Simulation summary

formula & symmetry & system & functional & result & experiment \\
\hline
vacancy-ordered double perovskite cesium tellurium bromide & - & - & DFT (PBEsol) & mass per unit volume 4.516 g/cc; nearest-neighbor distance averaged over all atoms 2.960 Å; cell length a 10.87 Å; ⟨d_NN⟩ for Br 2.708 Å & a = 10.888 Å (diffraction) \\
orthorhombic B4 V3 (100) surface & Immm, no. 71 & 5.9 Å thick layer & r2SCAN meta-GGA & DOS within ~0.2 eV of E_F 0.467 states/eV per atom & - \\
tetragonal indium monotelluride & I4/mcm, no. 140 & - & SevenNet-l3i5 (machine-learned potential) & cell volume per atom 33.9 Å3/atom & InTe (Fm-3m): volume = 29.22 Å³/atom (diffraction) \\
tetragonal Cr1 Ru2 Zr1 (110) surface & P4/mmm, no. 123 & 8.9 Å thick layer & DFT (PBE) & nearest-neighbor distance averaged over all atoms 2.602 Å; geometric slab thickness excluding atomic radii 7.067 Å; minimum atomic pair distance r_min 2.539 Å & - \\
tetragonal Co1 Fe1 Mn2 Ni12 & I4/mmm, no. 139 & - & DFT (PBEsol) & mass per unit volume 9.021 g/cc; nearest-neighbor distance averaged over all atoms 2.452 Å; cell length a 4.941 Å; cell parameter along the c axis 14.01 Å; average bond length from Co to its 12 closest atoms 2.453 Å; average bond length from Fe to its 12 closest atoms 2.460 Å & - \\
monoclinic Cu3 In2 O6 Sc1 (010) surface & C2/m, no. 12 & 14.8 Å thick layer & r2SCAN meta-GGA & calculated minimum direct band gap 0.842 eV & - \\
rutile tin dioxide & P42/mnm, no. 136 & phosphorus dopant on an oxygen site (P_{O}), +2% biaxial strain in the (001) plane, 1/16 doping & DFT (PBEsol) & energy of substitution 6.07 eV & - \\
trigonal magnesium tin nitride (11-20) surface & P3m1, no. 156 & 8.6 Å thick layer & HSE03 & calculated band gap E_g 0.88 eV & bulk MgSnN2 (alloy, Fm-3m): band gap = 2.3 eV \\